{"compound": "monoclinic CaZrTa2O8 (calcium zirconium tantalum oxide)", "space_group": "C2", "system": "Nb_Ta (site 2 of 2), 1 in 4", "method": "DFT (PBEsol)", "substitution energy E_sub [eV]": 0.40}
{"compound": "CoF2", "space_group": "P42/mnm", "measured": "ordered moment 2.57 μB (for Co, at a low temperature)", "method": "RPBE", "maximum local spin moment [μ_B]": 2.646}
{"compound": "rhombohedral TiBiScRuO6", "space_group": "R3", "method": "WC", "remark": "doubtful: it includes the strain energy of another functional's geometry", "E_form [eV atom⁻¹]": -2.12}
{"compound": "monoclinic Bi3Sb3SeS2Te6", "space_group": "Cm", "method": "PBE+D3(BJ)", "mixing energy relative to BiSbSeTe2 and BiSbSTe2 in the R3m structure [meV/atom]": 2.646}
{"compound": "orthorhombic CsCNS(100) slab", "space_group": "Pnma", "system": "8.2 Å film", "method": "DFT (PBE)", "CBM depth below vacuum [eV]": 1.43}
{"compound": "cubic iron monoaluminide (FeAl)", "space_group": "Pm-3m", "system": "(110) surface, 8.0 Å film", "measured": "bulk FeAl (Pm-3m): band gap 0 eV (metallic, no gap)", "method": "DFT (PBE)", "computed VBM–CBM gap [eV]": 0.00}
{"compound": "hexagonal Ba3SSe2", "space_group": "P-6m2", "system": "neutral Se_i, 36-atom cell, from the pure elements", "method": "SevenNet-l3i5 (machine-learned potential)", "formation energy E_f [eV]": 0.16}
{"compound": "monoclinic ordered BiSbSe1.5Te1.5(010) slab", "space_group": "Cm", "system": "6.3 Å film", "method": "DFT (PBE)", "ionization potential (IP) [eV]": 4.86}
{"compound": "trigonal InAl2Sb3 (indium aluminum antimonide)", "space_group": "P3m1", "system": "(11-20) surface, 4.4 Å film", "method": "DFT (PBEsol)", "specific surface energy [J m-2]": 0.47}
{"compound": "ZnAl2O4 spinel", "space_group": "Fd-3m", "system": "neutral O vacancy, 28-atom cell, from the pure elements", "method": "DFT (PBE)", "formation energy E_f [eV]": 5.64}
{"compound": "nickel arsenide (NiAs)", "system": "thin film exposing the (10-10) face, about 9 Å thick, with P for the outermost As", "method": "DFT (PBEsol)", "DOS near E_F (about ±0.2 eV) [states/eV per atom]": 0.694}
{"compound": "hexagonal NbWS4 (niobium tungsten sulfide)", "space_group": "P-6m2", "system": "P_S (next to 3 Nb), 1 in 16", "method": "GFN1-xTB (tight binding)", "DOS near E_F (about ±0.4 eV) [states/eV per atom]": 0.580}
{"compound": "monoclinic ordered In0.6Al0.4P0.2As0.8", "space_group": "Cm", "method": "DFT (PBE)", "remark": "without LO-TO splitting", "highest-frequency Γ mode without LO–TO splitting [1/cm]": 396}
{"compound": "orthorhombic thallium iodide (TlI)", "space_group": "Cmcm", "system": "2D sheet, 4 layers", "measured": "bulk TlI (Cmcm): band gap 2.8 eV", "method": "DFT-LDA", "computed VBM–CBM gap [eV]": 1.97}
{"compound": "rhombohedral ordered Ga0.5Al0.5P0.5Sb0.5(11-20) slab", "space_group": "R3m", "system": "8.3 Å film", "method": "r2SCAN meta-GGA", "remark": "doubtful: it includes the strain energy of another functional's geometry", "specific surface energy [J m-2]": 0.63}
{"compound": "Cs2GeI6", "space_group": "Fm-3m", "system": "(111) surface, 6.5 Å film", "method": "HSE06+D3(BJ)", "ionization potential (IP) [eV]": 6.16}